First-principles data

Crystal	Symmetry	System	Method	Calculated band gap [eV]	expt.
YCo2BGe	I4mm	(100) surface, 7.4 Å film	HSE12	0.0	-
Ti2VPd	Ama2, no. 40	-	HSE12s	0.0	-
BaPtSi3	I4mm, no. 107	(100) surface, 11.0 Å film	GAM	0.0	bulk BaPtSi3 (I4mm): band gap = 0 eV (a metal, no gap)
Mg4In3Ga	P4/mmm, no. 123	(110) surface, 4.5 Å film	HSE12	0.0	-
Fe2Pt	I4_1/amd, no. 141	-	PBEsol+DMFT	0.0	-
Y2IrNi	P2_1/m, no. 11	-	HISS+SOC	0.0	-
Sr2HfZrO6	P4/m, no. 83	-	DD-r2SCANH	5.9	-
L12 TiPd3	Pm-3m	-	hybrid DFT (HSE06)	0.0	-
1T-ZrS2	-	-	evGW0@r2SCAN	1.9	band gap = 1.68 eV (C6, indirect)
Pd5Cu4	I4/mmm	(101) surface, 10.1 Å film	HSE03	0.0	-
MgRh4Ge6	I-42m, no. 121	(001) surface, 4.5 Å film	DFT (r2SCAN)	0.0	-
CoSn2	I4/mcm, no. 140	(100) surface, 9.4 Å film	GAM	0.0	-
Nb4AuAlC2	P-6m2	(11-20) surface, 4.7 Å film	hybrid DFT (HSE06)	0.0	-
CrTaC2	P4/mmm, no. 123	-	HISS	0.0	-
Ca6PdAu5	Cmmm, no. 65	(010) surface, 7.5 Å film	HISS	0.0	-
Lu2MoO6	I-42m	-	WC	3.5	-
Rb2LiRhBr6	P-3m1, no. 164	-	HISS	3.7	-
Y8O3N3	C222, no. 21	-	TPSS	0.0	-
Ni2AgCuIn8	P422, no. 89	(110) surface, 13.9 Å film	DFT (PBEsol)	0.0	-
LaSnSe	I4/mmm, no. 139	-	hybrid DFT (HSE06)	0.0	-
Y2NiSi2	C2/m, no. 12	(010) surface, 8.3 Å film	HSE03	0.0	-
Pd5Zn4Al	P4/mmm, no. 123	-	HISS	0.0	-
Ag3CuAl2	P4mm, no. 99	(110) surface, 8.6 Å film	hybrid DFT (HSE06)	0.0	-
LiScZrCoCu2Al3	Pm	-	hybrid DFT (HSE06)	0.0	-